Calculations on ZrTiC [Imma] (spin-orbit: if heavy) with phonons alone in r2SCAN, at 300 K yield a ρph(300 K) of 46.64 micro-ohm cm and a conduction-electron mean free path at 300 K calculated with r2SCAN plus any correction for spin-orbit interaction of 8.2 nm.

With DFT (r2SCAN), we obtain for the (010) surface of Bi(N3)3 [P-1] an ionization potential (IP) of 7.33 eV.

With DFT (r2SCAN), we obtain for Ta5Ge3 [I4/mcm] a volume of 16.5 A^3/atom.

With Boltzmann equation in r2SCAN, we obtain for CdInSbTe [Pmn21] (temperature: 300) a mean κ_lat at T = 300 K obtained by solving the phonon Boltzmann equation with r2SCAN force constants of 5.04 W m⁻¹ K⁻¹, a lowest directional κL at 300 K (r2SCAN) of 4.52 W m⁻¹ K⁻¹, a ratio of maximum to minimum directional lattice thermal conductivity at 300 K from the Boltzmann transport equation with the r2SCAN functional of 1.21, a mean phonon Γ/ω at 300 K (r2SCAN BTE) of 1.74 % and a r2SCAN BTE coherent share of κ_lat at 300 K of 1.71 %.

With DFT (r2SCAN), we obtain for Zr2NiCu(20-1) [P21/m] (without spin polarization) a specific surface energy of 1.87 J m⁻².

With hybrid DFT (HSE06), we obtain for SiAs4Se8 [F-43m] a computed Eg (direct) of 1.75 eV.

Calculations on MgV2O5 [Cmcm] with PBE0 yield a computed Eg (direct) of 4.68 eV, a crystallographic density Dx of 3.40 g/cm³ and a formation energy with respect to competing phases of -7 meV atom⁻¹.

With r2SCAN+rVV10, we obtain for hexagonal PdTe a formation energy per atom of -0.36 eV per atom. Measurements on it find a formation enthalpy of -37.7 kJ/mol (kotulskite, 298.15 K).

With DFT (r2SCAN), we obtain for RbPd5Sb3 [Cmcm] a ρph(300 K) along the best-conducting direction (r2SCAN) of 35.53 micro-ohm cm.

Calculations on Ti2In [P-3m1] with DFT (r2SCAN) yield a net magnetic moment μ of 0.27 μ_B/atom.

With G0W0@r2SCAN (with r2SCAN's spin-orbit coupling added), we obtain for BaBi2O6 [P-31m] a computed G0W0+SOC direct band gap of 3.42 eV and a computed minimum direct gap minus fundamental gap from G0W0 with spin-orbit coupling of 0.05 eV.

With the Boltzmann equation for a metal (on r2SCAN's electron-phonon coupling, with PBEsol's spin-orbit correction), we obtain for ZrTa2N [P4/nmm] a 300 K mean free path of conduction electrons of 3.6 nm, a ρph(300 K) of 37.30 micro-ohm cm, a r2SCAN resistivity of a square wire of width 8 nm at 300 K, including any spin-orbit correction of 45.4 micro-ohm cm, an electron Drude lifetime τD at T = 300 K from r2SCAN, with spin–orbit correction if any of 7.4 fs, a maximum-to-minimum directional resistivity ratio from r2SCAN with any spin-orbit coupling correction of 1.59 and a phonon-limited resistivity at 300 K along the most conductive direction (r2SCAN, with any spin-orbit correction) of 32.66 micro-ohm cm.

Calculations on ErV3Co3Sn6 [P6mm] with DFT (r2SCAN) (remark: 4f moments left out; the magnetic order is undecided) yield a net magnetic moment μ of 0.00 μ_B/atom.

With DFT (r2SCAN), we obtain for Sc2Fe3Al(10-13) [P63/mmc] a specific surface energy of 1.86 J m⁻².

Calculations on HgIn2S4 [Fd-3m] with HSE06, with r2SCAN's spin-orbit correction yield a computed photodiode band gap of 1.42 eV.

Calculations on LiCu [Fd-3m] with Meep, on r2SCAN yield a dense-line contrast of the mask of 95.8 % and a two-pitch best-focus delta of the mask of 20.4 nm.

Calculations on TiNb3O6 [R-3] with r2SCAN with the gap of HSE06, with independent particles yield a film extinction coefficient at 365 nm of 1.35 and a Re(ñ) of the film at 365 nm of 3.00.

With DFT (r2SCAN), we obtain for HgZnTeS [R3m] a cutoff MFP giving half of the total lattice thermal conductivity at 300 K by the BTE with the r2SCAN meta-GGA of 23.2 nm and a relative weight of four-phonon processes in the scattering of heat-conducting phonons at 300 K (r2SCAN Boltzmann transport) of 35.4 %.

With DFT (r2SCAN), we obtain for ZnInAlS4(101) [I-4] (remark: may be polar) a specific surface energy of 0.56 J m⁻².

With DFT (r2SCAN), we obtain for CaFe2O4(001) [Pnma] a specific surface energy of 1.30 J m⁻².

Calculations on TmSc(BO3)2(10-14) [R-3] with DFT (r2SCAN) yield a specific surface energy of 0.98 J m⁻².

Calculations on KVO2(TeO4)·H2O(011) [P21/c] with DFT (r2SCAN) yield a specific surface energy of 0.30 J m⁻².

With the Bethe-Salpeter equation for an X-ray absorption spectrum (on r2SCAN's bands), we obtain for K4Na2TeO6 [P21/c] (remark: at one of O's 3 sites) a BSE-calculated cross-section σ at the first peak of the oxygen K-edge NEXAFS spectrum of 1.67 Mb.

With DFT (r2SCAN), we obtain for NaLiS [P4/nmm] a volume of 17.4 A^3/atom.

With hybrid DFT (HSE06), we obtain for RbK2Ho(PO4)2 [P-3m1] (remark: 4f levels left out) a computed Eg (direct) of 6.88 eV.

Calculations on Na4MgSi2Se6 [C2] with hybrid DFT (HSE06) yield a computed band gap of 3.75 eV. Experimentally, it has a band gap of 2.85 eV (UV-vis-NIR diffuse reflectance).

Calculations on ZnInAsSe [Pmn21] with hybrid DFT (HSE06) yield a computed band gap of 1.00 eV.

Calculations on Ti4NbGe3 [P-31m] (spin-orbit: if heavy) with isotropic Eliashberg theory in r2SCAN yield a Tc (iso. Eliashberg, r2SCAN, incl. any SOC correction) of 0.4 K.

Calculations on SiS2 [P21/c] with r2SCAN's bands fitted to HSE06's (with spin-orbit coupling) yield an energy gap Eg of the band structure used, at the HSE06+SOC level of 4.07 eV.

Calculations on PbBrCl [Pnma] with Boltzmann equation in r2SCAN yield a mean phonon Γ/ω at 300 K (r2SCAN BTE) of 17.50 %.

With DFT (r2SCAN), we obtain for Y3AsSe2(010) [Immm] a specific surface energy of 0.64 J m⁻².

With hybrid DFT (HSE06), we obtain for ZnAu2SnSe4 [I-4] a computed band gap of 0.00 eV.